DFT results

DFT-r2SCAN gives Pb4CdTe3Se2 in C2/m (remark: doubtful: the cell and its end members may not have kept one structure) a mixing energy relative to Pb₄CdTe₅ and Pb₄CdSe₅ in the I4/m structure of 17.90 meV atom⁻¹.
PET-OMAD-S (machine-learned potential) predicts that CsBeP in P63/mmc has a heat of formation of -0.37 eV per atom.
vdW-DF3-opt2 predicts that ordered BeS₀.₅Se₀.₅ in P-4m2, #115 (-1% biaxial strain in the (100) plane) has a calculated smallest valence-to-conduction band gap at the same k-point of 2.581 eV.
DFT-r2SCAN predicts that YOF (yttrium oxyfluoride) in P2₁/c, #14 has a mean atomic volume of 14.2 Å^3/atom. In experiments on YOF (R-3m), the volume is 13.10 Å³/atom (diffraction).
DFT-r2SCAN predicts that NaHg2GaTe4 in I-42m has a harmonic mean of the directional hole effective masses of 0.167 m₀.
r²SCAN+D3(BJ) predicts that Y2CuZnAs2O2 in P-4m2 (+2.4% biaxial strain in the (110) plane) has a mean atomic volume of 17.0 Å^3/atom.
DFT-r2SCAN predicts that Hf₂CrRh in P4/mmm, #123 (remark: without LO-TO splitting) has a maximum zone-center phonon frequency (no LO-TO splitting) of 240 cm^-1.
DFT (LDA) gives BaZn₂GeAs in I4mm, #107 a heat of formation of -0.47 eV per atom.
DFT-HSE06 predicts that BaSrIn in F-43m, #216 has a heat of formation of -0.25 eV per atom.
DFT-HSE06 gives Nb₃Pd₂ in I4/mmm, #139 (+3% biaxial strain in the (001) plane) a calculated band gap of 0.00 eV.
DFT (LDA) predicts that K₂TeO₃ (potassium tellurite) in Cc, #9 has an average electron effective mass of 1.46 m₀.
SCAN+rVV10 gives TaCo₅ in Cmmm, #65 a D(E) averaged from about 0.4 eV below to about 0.4 eV above EF of 0.605 states/eV per atom, a spin polarization around the Fermi energy of -44.33 % and a maximum spin magnetic moment on a single atom of 1.697 μ_B.
HSEsol predicts that VTaP₂ in P-3m1, #164 has a D(E) averaged from about 0.2 eV below to about 0.2 eV above EF of 0.327 states/eV per atom and a ⟨vF⟩ of 3.336 10⁵ m/s.
GW (G0W0@HSE06) predicts that KZnSb in P-6m2 has a calculated band gap of 1.42 eV.
PET-MAD-S 1.6 (machine-learned potential) predicts that CuAsO4 in I-4 has a bulk elastic modulus of 44 GPa.
LDA+SOC predicts that KIF2 in P63/mmc (remark: without LO-TO splitting) has a maximum zone-center phonon frequency (no LO-TO splitting) of 479 cm^-1.